Simulation summary

With G0W0 with spin-orbit coupling, we obtain for AlTaO4 (aluminum tantalate) (space group No. 60) a calculated VBM–CBM gap of 5.51 eV.

With DD-r²SCANH with spin-orbit coupling, we obtain for SiC6As2H18Cl4 (space group No. 14) a calculated VBM–CBM gap of 6.88 eV.

With HSE06, we obtain for NaAlI4 (sodium tetraiodoaluminate) (space group No. 62) a calculated VBM–CBM gap of 4.49 eV.

With DD-r²SCANH with spin-orbit coupling, we obtain for Bi2Ra3O8 (space group No. 166) a calculated VBM–CBM gap of 3.66 eV.

With HSE06, we obtain for Sn16ZnSr15O48 (space group No. 121) a calculated VBM–CBM gap of 3.47 eV.

With HSE06, we obtain for PdZnP2O7 (space group No. 74) a calculated VBM–CBM gap of 2.06 eV.

With HSE06, we obtain for Al10Ge2O19 (space group No. 6) a calculated VBM–CBM gap of 4.34 eV.

With r²SCAN+rVV10, we obtain for HgTl2SiSe4 (space group No. 121) a calculated VBM–CBM gap of 1.12 eV.

Calculations on MoAs2Te2O10 (space group No. 15) with HSE06 yield a calculated VBM–CBM gap of 3.73 eV.

With HSE06, we obtain for BiScB2O6 (space group No. 148) a calculated VBM–CBM gap of 5.16 eV.

With r²SCAN, we obtain for VFe2Se3 (space group No. 63) a calculated VBM–CBM gap of 0.00 eV.

With DD-RSH-CAM with spin-orbit coupling, we obtain for Ag2SiP2 (space group No. 122) a calculated VBM–CBM gap of 0.69 eV.

With HSE06, we obtain for Zn4MgO5 (space group No. 156) a calculated VBM–CBM gap of 2.75 eV. As measured, Mg0.2Zn0.8O (wurtzite, P63mc) has a band gap of 3.58 eV (film, 300 K, UV-Vis transmittance and reflectance).

With r²SCAN, we obtain for ZnV3 (space group No. 223) a calculated VBM–CBM gap of 0.00 eV.

With HSE06, we obtain for GeNbTe6 (space group No. 12) a calculated VBM–CBM gap of 0.00 eV.

Calculations on Pd2La (space group No. 62) (spin-paired calculation) with r²SCAN yield a calculated VBM–CBM gap of 0.00 eV.

Calculations on Hg7CuRb16F32 (space group No. 47) with r²SCAN0 yield a calculated VBM–CBM gap of 4.45 eV.

Calculations on Lu17Al6CrO36 (space group P1) with HSE06 yield a calculated VBM–CBM gap of 4.64 eV.

Calculations on RbCN3H4 (space group No. 62) with HSE06 yield a calculated VBM–CBM gap of 5.41 eV.

With HSE06, we obtain for AgCrSe2 (space group R3m) a calculated VBM–CBM gap of 1.25 eV. When it is measured, the band gap is 0.5 eV (ordered layered phase, single crystal, optical conductivity from reflectivity).

With r²SCAN+rVV10, we obtain for CrIn24As7Te24 (space group No. 8) a calculated VBM–CBM gap of 0.25 eV.

With r²SCAN+rVV10, we obtain for Au2Ni4Si7 (space group No. 12) a calculated VBM–CBM gap of 0.00 eV.

Calculations on S4N2 (tetrasulfur dinitride) (space group No. 102) with HSE06 yield a calculated VBM–CBM gap of 2.12 eV.

With HSE06, we obtain for CdAsP (space group No. 5) a calculated VBM–CBM gap of 1.21 eV.